Computed values

wolframite-type manganese molybdate (P2/c, No. 13) / r2SCAN+U / modulus of rigidity (G): 39.9 GPa / Young's modulus: 109 GPa / Poisson's ratio σ: 0.36 / theoretical density: 5.20 g/cm3 / bulk modulus −V(∂P/∂V): 127 GPa / universal anisotropy: 4.2; vs experiment: MnMoO4 (monoclinic, C2/m): density = 4.05 g/cm³ (298 K)
palladium triphosphide (PdP3) (Im-3, No. 204) / DFT (r2SCAN) / modulus of rigidity (G): 58.3 GPa / Young's modulus: 150 GPa / Poisson's ratio σ: 0.28 / theoretical density: 4.84 g/cm3 / bulk modulus −V(∂P/∂V): 115 GPa / universal anisotropy: 0.04; vs experiment: density = 5.787 g/cm³ (x-ray)
Mg2Ru7O18 (P-1) / DFT (r2SCAN) / modulus of rigidity (G): 61.9 GPa / Young's modulus: 159 GPa / Poisson's ratio σ: 0.29 / theoretical density: 5.60 g/cm3 / bulk modulus −V(∂P/∂V): 120 GPa / universal anisotropy: 1.6
HfNi2P2 (P-3m1, No. 164) / DFT (r2SCAN) / modulus of rigidity (G): 77.9 GPa / Young's modulus: 203 GPa / Poisson's ratio σ: 0.31 / theoretical density: 8.43 g/cm3 / bulk modulus −V(∂P/∂V): 174 GPa / universal anisotropy: 0.23
Pd8AgBi2 (Immm) / DFT (r2SCAN) / modulus of rigidity (G): 35.7 GPa / Young's modulus: 98.7 GPa / Poisson's ratio σ: 0.38 / theoretical density: 11.9 g/cm3 / bulk modulus −V(∂P/∂V): 138 GPa / universal anisotropy: 0.99
Y3Ru3Zn8 (Immm) / DFT (r2SCAN) / modulus of rigidity (G): 45.9 GPa / Young's modulus: 120 GPa / Poisson's ratio σ: 0.30 / theoretical density: 7.55 g/cm3 / bulk modulus −V(∂P/∂V): 102 GPa / universal anisotropy: 0.20
LiPd7 (Fm-3m) / DFT (r2SCAN) / modulus of rigidity (G): 58.5 GPa / Young's modulus: 156 GPa / Poisson's ratio σ: 0.34 / theoretical density: 10.7 g/cm3 / bulk modulus −V(∂P/∂V): 161 GPa / universal anisotropy: 1.0
V6RhGe (Pm-3) / DFT (r2SCAN) / modulus of rigidity (G): 99.4 GPa / Young's modulus: 258 GPa / Poisson's ratio σ: 0.30 / theoretical density: 7.49 g/cm3 / bulk modulus −V(∂P/∂V): 213 GPa / universal anisotropy: 0.13
Sc3Mg4Al (Immm, No. 71) / DFT (r2SCAN) / modulus of rigidity (G): 32.9 GPa / Young's modulus: 81.9 GPa / Poisson's ratio σ: 0.24 / theoretical density: 2.45 g/cm3 / bulk modulus −V(∂P/∂V): 53.0 GPa / universal anisotropy: 3.0
Rb3Cd2Cl2F5 (I4/mmm) / DFT (r2SCAN) / modulus of rigidity (G): 17.2 GPa / Young's modulus: 44.5 GPa / Poisson's ratio σ: 0.30 / theoretical density: 4.30 g/cm3 / bulk modulus −V(∂P/∂V): 35.3 GPa / universal anisotropy: 1.4
ordered Ga0.7Al0.3 (C2/m, No. 12) / DFT (r2SCAN) / modulus of rigidity (G): 8.5 GPa / Young's modulus: 24.3 GPa / Poisson's ratio σ: 0.44 / theoretical density: 5.54 g/cm3 / bulk modulus −V(∂P/∂V): 64.7 GPa / universal anisotropy: 3.8
TiIrZnAl (F-43m) / DFT (r2SCAN) / modulus of rigidity (G): 54.8 GPa / Young's modulus: 149 GPa / Poisson's ratio σ: 0.37 / theoretical density: 9.65 g/cm3 / bulk modulus −V(∂P/∂V): 185 GPa / universal anisotropy: 7.8
Na2TlSb (Fm-3m, No. 225) / r2SCAN+rVV10 / modulus of rigidity (G): 22.8 GPa / Young's modulus: 54.3 GPa / Poisson's ratio σ: 0.19 / theoretical density: 5.89 g/cm3 / bulk modulus −V(∂P/∂V): 29.3 GPa / universal anisotropy: 0.16
PbCu2SiS4 (P3221) / DFT (r2SCAN) / modulus of rigidity (G): 26.8 GPa / Young's modulus: 70.1 GPa / Poisson's ratio σ: 0.31 / theoretical density: 5.09 g/cm3 / bulk modulus −V(∂P/∂V): 60.2 GPa / universal anisotropy: 0.18; vs experiment: PbCu2SiS4 (α, trigonal): density = 5.0664 g/cm³ (calculated from X-ray cell)
CaAgP (P-62m, No. 189) / DFT (r2SCAN) / modulus of rigidity (G): 44.9 GPa / Young's modulus: 112 GPa / Poisson's ratio σ: 0.25 / theoretical density: 4.98 g/cm3 / bulk modulus −V(∂P/∂V): 73.1 GPa / universal anisotropy: 0.00
LaNiSiN (P4/nmm, No. 129) / DFT (r2SCAN) / modulus of rigidity (G): 72.4 GPa / Young's modulus: 187 GPa / Poisson's ratio σ: 0.29 / theoretical density: 6.53 g/cm3 / bulk modulus −V(∂P/∂V): 147 GPa / universal anisotropy: 0.10
LaPd2GeSb (P4/nmm, No. 129) / DFT (r2SCAN) / modulus of rigidity (G): 36.5 GPa / Young's modulus: 98.5 GPa / Poisson's ratio σ: 0.35 / theoretical density: 8.60 g/cm3 / bulk modulus −V(∂P/∂V): 110 GPa / universal anisotropy: 0.10
Y2Fe2C3 (C2/m, No. 12) / DFT (r2SCAN) / modulus of rigidity (G): 82.5 GPa / Young's modulus: 204 GPa / Poisson's ratio σ: 0.23 / theoretical density: 6.23 g/cm3 / bulk modulus −V(∂P/∂V): 125 GPa / universal anisotropy: 0.33
Sr2Au4ZnSi3 (P-4m2, No. 115) / DFT (r2SCAN) / modulus of rigidity (G): 35.7 GPa / Young's modulus: 95.0 GPa / Poisson's ratio σ: 0.33 / theoretical density: 9.19 g/cm3 / bulk modulus −V(∂P/∂V): 91.9 GPa / universal anisotropy: 0.50
Cu3Al (I4/mmm) / DFT (r2SCAN) / modulus of rigidity (G): 40.9 GPa / Young's modulus: 113 GPa / Poisson's ratio σ: 0.38 / theoretical density: 7.50 g/cm3 / bulk modulus −V(∂P/∂V): 152 GPa / universal anisotropy: 12; vs experiment: Cu3Al (bcc, Im-3m): Young's modulus = 81.4 GPa (polycrystal, 873 K)
LaMo2Ge2C (P4/mmm, No. 123) / DFT (r2SCAN) / modulus of rigidity (G): 98.7 GPa / Young's modulus: 247 GPa / Poisson's ratio σ: 0.25 / theoretical density: 7.95 g/cm3 / bulk modulus −V(∂P/∂V): 162 GPa / universal anisotropy: 0.23
Tb4Rh7Sb6 (Im-3m, No. 229) / DFT (r2SCAN) / modulus of rigidity (G): 60.2 GPa / Young's modulus: 157 GPa / Poisson's ratio σ: 0.30 / theoretical density: 10.3 g/cm3 / bulk modulus −V(∂P/∂V): 132 GPa / universal anisotropy: 0.10
Ca2Rh4ZnGe3 (P-4m2, No. 115) / DFT (r2SCAN) / modulus of rigidity (G): 39.3 GPa / Young's modulus: 107 GPa / Poisson's ratio σ: 0.36 / theoretical density: 7.27 g/cm3 / bulk modulus −V(∂P/∂V): 126 GPa / universal anisotropy: 0.22
dicalcium ruthenate (Ca2RuO4) (Pbca, No. 61) / DFT (r2SCAN) / modulus of rigidity (G): 50.6 GPa / Young's modulus: 135 GPa / Poisson's ratio σ: 0.34 / theoretical density: 4.56 g/cm3 / bulk modulus −V(∂P/∂V): 136 GPa / universal anisotropy: 1.2
C2H3O3PPb (R-3, No. 148) / r2SCAN+rVV10 / modulus of rigidity (G): 12.7 GPa / Young's modulus: 31.4 GPa / Poisson's ratio σ: 0.23 / theoretical density: 4.07 g/cm3 / bulk modulus −V(∂P/∂V): 17.7 GPa / universal anisotropy: 1.8
magnesium sulphide (MgS) (R3m, No. 160) / DFT (r2SCAN) / modulus of rigidity (G): 21.2 GPa / Young's modulus: 56.8 GPa / Poisson's ratio σ: 0.34 / theoretical density: 2.06 g/cm3 / bulk modulus −V(∂P/∂V): 59.8 GPa / universal anisotropy: 0.20; vs experiment: MgS (Fm-3m): bulk modulus = 78.9 GPa (powder, high-pressure equation of state); MgS (cubic, Fm-3m): density = 2.68 g/cm³ (298 K)
bismuth triselenide (Bi2Se3) (P21/m, No. 11) / r2SCAN+rVV10 / modulus of rigidity (G): 13.7 GPa / Young's modulus: 35.8 GPa / Poisson's ratio σ: 0.31 / theoretical density: 7.06 g/cm3 / bulk modulus −V(∂P/∂V): 30.3 GPa / universal anisotropy: 1.5; vs experiment: Bi2Se3 (R-3m): bulk modulus = 32.9 GPa (powder, equation-of-state fit); Bi2Se3 (rhombohedral, R-3m): Young's modulus = 58.6 GPa (298 K, 360 nm polycrystalline (001)-oriented film on sapphire, nanoindentation); Bi2Se3 (tetradymite, R-3m): density = 7.51 g/cm³
GaAl2C (R-3m, No. 166) / DFT (r2SCAN) / modulus of rigidity (G): 59.3 GPa / Young's modulus: 151 GPa / Poisson's ratio σ: 0.27 / theoretical density: 3.85 g/cm3 / bulk modulus −V(∂P/∂V): 110 GPa / universal anisotropy: 6.6
NiCu2Al3 (P4/mmm, No. 123) / DFT (r2SCAN) / modulus of rigidity (G): 66.5 GPa / Young's modulus: 174 GPa / Poisson's ratio σ: 0.31 / theoretical density: 5.92 g/cm3 / bulk modulus −V(∂P/∂V): 150 GPa / universal anisotropy: 3.1
Sr3Co4Si4 (I-43m, No. 217) / DFT (r2SCAN) / modulus of rigidity (G): 53.2 GPa / Young's modulus: 128 GPa / Poisson's ratio σ: 0.20 / theoretical density: 5.15 g/cm3 / bulk modulus −V(∂P/∂V): 71.7 GPa / universal anisotropy: 0.11
Zr5InPb3 (P63/mcm, No. 193) / DFT (r2SCAN) / modulus of rigidity (G): 61.0 GPa / Young's modulus: 153 GPa / Poisson's ratio σ: 0.25 / theoretical density: 9.59 g/cm3 / bulk modulus −V(∂P/∂V): 104 GPa / universal anisotropy: 0.06
Ca3La5Te8 (R-3m, No. 166) / r2SCAN+rVV10 / modulus of rigidity (G): 27.6 GPa / Young's modulus: 70.5 GPa / Poisson's ratio σ: 0.28 / theoretical density: 5.78 g/cm3 / bulk modulus −V(∂P/∂V): 52.7 GPa / universal anisotropy: 2.6